Simulation summary

compound & space group & case & lab value & functional & remark & highest-frequency Γ mode without LO–TO splitting [cm^-1] \\
\hline
LaAgOSe & P3m1 & - & - & r²SCAN+D3(BJ)-ATM & without LO-TO splitting & 295 \\
Li1 Pt1 Si1 & No. 216 & +3% biaxial strain in the (001) plane & - & r²SCAN & without LO-TO splitting & 452 \\
AlN & Fm-3m & - & AlN (F-43m): highest zone-centre phonon = 646 cm⁻¹ (film, infrared spectroscopic ellipsometry) & LDA & without LO-TO splitting & 478 \\
zinc telluride (ZnTe) & No. 181 & - & ZnTe (zinc blende, F-43m): highest zone-centre phonon = 177 cm⁻¹ (single crystal, 300 K, off-resonance Raman) & LDA & without LO-TO splitting & 214 \\